SnTaN3 (Cc), temperature: 300, grain: 50 by Boltzmann equation in r²SCAN → r2SCAN BTE lattice thermal conductivity at 300 K, averaged over x, y and z 10.44 W m-1 K-1, r2SCAN lattice thermal conductivity at 300 K for a grain size of 50 nm 4.5 W m-1 K-1
TeBr2Cl2 (C2/c) by r²SCAN+rVV10 with independent particles and HSE06's gap, at 589 nm → refractive-index anisotropy Δn at 589 nm (when below the direct energy gap) 0.157, real part of the refractive index at 589 nm (provided the direct gap exceeds the photon energy) 2.34
ZrTa2Tc2Os (Pmma) by r2SCAN → phonon-limited resistivity at 300 K along the most conductive direction (r2SCAN) 4.25 uOhm cm
LiBe2F5 (P2_1) by r2SCAN → formation energy per atom -3.42 eV/atom
SnSiP (P-3m1) by optB86b-vdW → density ρ 4.37 g/cm³, formation energy with respect to competing phases 44 meV atom⁻¹, D(E_F) 0.33 per eV per atom
Mn2AgHg (Fm-3m) by r2SCAN → v_F (rms) 6.52 10⁵ m/s
Li2Sr2MoN4 (P-1), gap: HSE06, wavelength: 589, thickness: 500 by PBEsol with independent particles and HSE06's gap, at long wavelengths → static refractive index in the independent-particle approximation 2.22, independent-particle birefringence Δn in the long-wavelength limit 0.060
CaTa2O6 (Pnma), start: r²SCAN by G0W0 from r²SCAN → minimum direct gap from r²SCAN-based G₀W₀ 5.56 eV, energy difference between the lowest direct and fundamental quasiparticle gaps (G₀W₀, r²SCAN starting point) 0.00 eV
LiZnPS4 (I-4) by r2SCAN → volume 21.4 Å³/atom [observed: volume 20.96 Å³/atom (diffraction)]
AcSiH (Cmcm) by anisotropic Eliashberg theory in PBEsol → T_c (aniso. Eliashberg) 0.0 K
LiInSb (F-43m) by r2SCAN → volume 28.7 Å³/atom
Cs2HgPdCl6 (I4/mmm) by a calculation of effective masses (r²SCAN on HSE06's structure, without spin-orbit coupling) → heavier of the conduction- and valence-band density-of-states masses with the r²SCAN functional 4.01 m_0
CIPS (CuInP2S6) by r2SCAN → ε_∞ 6.44
KTlCl2 (P4/mmm) by optB86b-vdW → formation energy per atom -1.64 eV/atom
Cu8P (Cmcm) by r2SCAN → density ρ 8.59 g/cm³, cohesion energy 3.82 eV/atom, D(E_F) 0.281 per eV per atom
D88 Zr5Si3, temperature: 1600 by PET-MAD, by classical dynamics at 300 K → linear thermal expansion coefficient at 300 K from molecular dynamics with a universal interatomic potential 7.5 ×10⁻⁶ K⁻¹
SrLaHg2As3 (P2_1/m) by r²SCAN+rVV10 → volume 26.8 Å³/atom
cubic Cs2AgBiCl6 by a fit to the RPA's screening (on r²SCAN's bands) → reciprocal screening length 1.19 Å⁻¹
K2MgSnSe4 (I-42m) by r²SCAN+rVV10 → density ρ 4.06 g/cm³, formation energy with respect to competing phases -22 meV atom⁻¹, cohesion energy 3.42 eV/atom
Rb2NbVO6 (P21/m) by r2SCAN → total magnetic moment per atom 0.00 μB per atom
HgZn2Se2Br2 (P-4m2) by HSE06 → calculated band gap 2.02 eV
Li2MgSnS4 (I-4), start: r²SCAN by G0W0 from r²SCAN → minimum direct gap from r²SCAN-based G₀W₀ 4.44 eV, energy difference between the lowest direct and fundamental quasiparticle gaps (G₀W₀, r²SCAN starting point) 0.00 eV
PbHg2SeS2 (C2) by HSE06+D3 → formation energy per atom -0.35 eV/atom
Tl2PbOsO6 (R-3) by HSE06 → calculated direct gap E_g^dir 0.86 eV